At the r2SCAN+rVV10 level, LiF·2H2O (space group Pna21) shows a volume of 8.5 Å³/atom.

At the r2SCAN level, tetragonal NaNbO3 (space group P4/mbm) shows a net magnetic moment of 0.00 μB/atom.

According to r2SCAN, copper zinc vanadium oxide (Cu3Zn2V2O10) (space group P-3m1) has a formation energy of -1.69 eV/atom.

According to r2SCAN, Ca5MgB2N6 (space group Cmmm) has a formation energy of -1.20 eV/atom.

According to HSE06, Li2TeCl6 (space group P-31m) has a theoretical least direct gap of 3.32 eV.

At the PBE level, Rb2TeI6 (space group Fm-3m) shows a theoretical band gap of 1.33 eV. In the lab, Rb2TeI6 (P4/mnc) shows an optical gap of 1.46 eV (300 K, diffuse reflectance).

At the r2SCAN level, barium protactinium niobium oxide (BaPaNbO6) (space group P6322) shows a formation energy of -3.42 eV/atom.

At the HSEsol level, rubidium zinc scandium sulfide (RbZn3ScS5) (space group R3m) shows a theoretical least direct gap of 3.39 eV and an energy above competing phases of 17 meV/atom.

According to r2SCAN, ytterbium magnesium nickel hydride (YbMgNiH4) (space group P213) has a volume of 10.3 Å³/atom.

According to PBE, intermetallic Zr2TiMo3 (space group R-3m) has a net magnetic moment of 0.00 μB/atom.

According to HSE06, magnesium zinc nitride (Mg2ZnN2) (space group P3m1) has a net magnetic moment of 0.00 μB/atom.

At the HSE06 level, Nb3TeBr4Cl3 (space group P3m1) shows a theoretical least direct gap of 1.59 eV.